First-principles data

cubic GaSb (gallium(III) antimonide) [Pa-3, no. 205], -1.6% equibiaxial strain in (111)
functional: GGA-PBEsol
V/N: 25.5 Å^3/atom

ZrPt2S4Te2 [C2/m]
functional: r²SCAN
V/N: 24.6 Å^3/atom

1T-ZrTe2 [P-3m1], +2% uniaxial strain along [11-20]
functional: rev-vdW-DF2
V/N: 30.2 Å^3/atom

TaFe2B4 [Immm]
functional: PET-OMat-S (machine-learned potential)
V/N: 8.6 Å^3/atom

In5PSb4 [I-4], at 3 GPa
functional: BEEF-vdW
V/N: 32.7 Å^3/atom

ZrCu4Cd [F-43m]
functional: r²SCAN
V/N: 14.3 Å^3/atom

monoclinic CMn2 [C2/m, no. 12], up-down-up-down spin configuration
functional: GGA-PBEsol
V/N: 9.4 Å^3/atom

La2YO2 [I4/mmm]
functional: GGA-PBEsol
V/N: 28.0 Å^3/atom

monoclinic WNi3 [P2_1/m, no. 11]
functional: MACE-MPA-0 (machine-learned potential)
V/N: 12.0 Å^3/atom

ZrSi3S8 [C2/m]
functional: SevenNet-0+D3(BJ) (machine-learned potential)
V/N: 19.6 Å^3/atom

triclinic Sr4As2ClBr [P-1, no. 2], P2/m atomic arrangement
functional: GGA-PBEsol
remark: doubtful: it relaxed to a cell whose proportions differ from the given one's by over 8%
V/N: 31.2 Å^3/atom

tetrataenite (NiFe)
functional: DFT-LDA
V/N: 10.3 Å^3/atom
lab value: volume = 11.49 Å³/atom (diffraction)

orthorhombic Mg3VO4 [Cmmm, no. 65]
functional: GGA-PBEsol
V/N: 9.4 Å^3/atom

SiH4 [C2/c], at 8 GPa
functional: MACE-MPA-0+D3(BJ) (machine-learned potential)
V/N: 8.2 Å^3/atom

monoclinic HfZrV2C2N2 [C2/m, no. 12]
functional: r²SCAN
V/N: 10.8 Å^3/atom

hexagonal CsRbNiC2 [P-6m2, no. 187]
functional: MS0
V/N: 26.2 Å^3/atom